1. Sc12Co6Sb (Im-3): r2SCAN meta-GGA enthalpy of formation -0.29 eV per atom
2. MgF2 (Pa-3): r2SCAN meta-GGA enthalpy of formation -3.78 eV per atom [expt.: MgF2 (P42/mnm): formation enthalpy = -1124 kJ/mol (298 K, experimental value from the JANAF tables)]
3. TlGaO3 (Pnma): r2SCAN meta-GGA enthalpy of formation -1.40 eV per atom
4. In₄GaAs₅ (I4̄): HSEsol enthalpy of formation -0.36 eV per atom
5. Ba₂AsSe (I4₁/amd): r2SCAN meta-GGA enthalpy of formation -1.70 eV per atom
6. Ba₇Cu₈HgSi₁₆O₄₈ (P1): HSE06 hybrid DFT enthalpy of formation -2.50 eV per atom
7. Th₄O₇ (Fd3̄m): r2SCAN+rVV10 enthalpy of formation -3.99 eV per atom
8. TiRu4Al5 (Cmmm): r2SCAN meta-GGA enthalpy of formation -0.82 eV per atom
9. Li₉Sr₂Cu₁₉ (P3̄m1): r2SCAN+rVV10 enthalpy of formation 0.02 eV per atom
10. Mg₇TiO₉ (P312): HSE06 hybrid DFT enthalpy of formation -2.84 eV per atom
11. La4GeS2 (Cmcm): r2SCAN meta-GGA enthalpy of formation -1.67 eV per atom
12. Mn₄Sb₂O₉ (P3̄c1): r2SCAN+U enthalpy of formation -1.89 eV per atom